Computed values

crystal  space group  system  theory  volume [Å³/atom]  observed
NaSb  P63/mmc  started as NiAs type  PBE+D3  28.4  NaSb (P21/c): volume 29.80 Å³/atom (diffraction)